Calculated properties

We ran r²SCAN+U on rhombohedral Bi<sub>2</sub>MgMnO<sub>6</sub> [R3] and found that its maximum local magnetic moment is 2.59 Bohr magnetons, its saturation magnetic polarisation J<sub>s</sub> is 0.00 T and its energy gain of the FM state over the most stable alternative spin configuration is -2 meV per magnetic atom.
We ran r²SCAN on monoclinic cesium hexachlorotungstate(V) [C2/c] (remark: the magnetic order is undecided) and found that its maximum local magnetic moment is 0.58 Bohr magnetons, its saturation magnetic polarisation J<sub>s</sub> is 0.00 T and its energy gain of the FM state over the most stable alternative spin configuration is 0.0 meV per magnetic atom.
We ran r²SCAN+U on triclinic Ba<sub>7</sub>BiO<sub>48</sub>W<sub>16</sub> [P1] and found that its maximum local magnetic moment is 0.48 Bohr magnetons, its saturation magnetic polarisation J<sub>s</sub> is 0.18 T and its energy gain of the FM state over the most stable alternative spin configuration is 5 meV per magnetic atom.
We ran r²SCAN+rVV10 on Np3Te4 [I-43d] and found that its maximum local magnetic moment is 4.01 Bohr magnetons, its saturation magnetic polarisation J<sub>s</sub> is 0.72 T, its magnitude of the spin polarization at the Fermi level is 99 % and its energy gain of the FM state over the most stable alternative spin configuration is 31 meV per magnetic atom.
When tetragonal EuIn<sub>5</sub>Ni [P4/mmm] is calculated with r²SCAN, the maximum local magnetic moment is 6.81 Bohr magnetons, the saturation magnetic polarisation J<sub>s</sub> is 0.00 T, the magnitude of the spin polarization at the Fermi level is 0.00 % and the energy gain of the FM state over the most stable alternative spin configuration is -24 meV per magnetic atom.
We ran PBEsol on Fe6Si2B [P-62m] and found that its maximum local magnetic moment is 2.12 Bohr magnetons, its saturation magnetic polarisation J<sub>s</sub> is 1.49 T, its magnitude of the spin polarization at the Fermi level is 35 % and its energy gain of the FM state over the most stable alternative spin configuration is 68 meV per magnetic atom.
When RbO2 [Immm] is calculated with r²SCAN (remark: the magnetic order is undecided), the maximum local magnetic moment is 0.32 Bohr magnetons and the saturation magnetic polarisation J<sub>s</sub> is 0.20 T.
When U₂O₂Te [I4/mmm] is calculated with r²SCAN (remark: the magnetic order is undecided), the maximum local magnetic moment is 2.27 Bohr magnetons, the saturation magnetic polarisation J<sub>s</sub> is 0.68 T and the energy gain of the FM state over the most stable alternative spin configuration is 1 meV per magnetic atom.
We ran r²SCAN on CaMoO3 [Pnma] and found that its maximum local magnetic moment is 0.86 Bohr magnetons, its saturation magnetic polarisation J<sub>s</sub> is 0.00 T and its energy gain of the FM state over the most stable alternative spin configuration is -90 meV per magnetic atom.
We ran r²SCAN on monoclinic LiO<sub>6</sub>Si<sub>2</sub>Ti [C2/c] (remark: the magnetic order is undecided) and found that its maximum local magnetic moment is 0.68 Bohr magnetons and its saturation magnetic polarisation J<sub>s</sub> is 0.11 T.
When Co9Si4Sm (I4/mcm) is measured, the saturation moment per atom is 0.1085 μB (2 K, magnetisation at 6 T). When tetragonal Co<sub>9</sub>Si<sub>4</sub>Sm [I4/mcm] is calculated with r²SCAN (remark: 4f moments left out), the maximum local magnetic moment is 1.65 Bohr magnetons, the saturation magnetic polarisation J<sub>s</sub> is 0.69 T, the magnitude of the spin polarization at the Fermi level is 53 % and the energy gain of the FM state over the most stable alternative spin configuration is 21 meV per magnetic atom.
We ran r²SCAN on ZnWF6 [R-3] (remark: the magnetic order is undecided) and found that its maximum local magnetic moment is 0.94 Bohr magnetons, its saturation magnetic polarisation J<sub>s</sub> is 0.00 T and its energy gain of the FM state over the most stable alternative spin configuration is -1 meV per magnetic atom.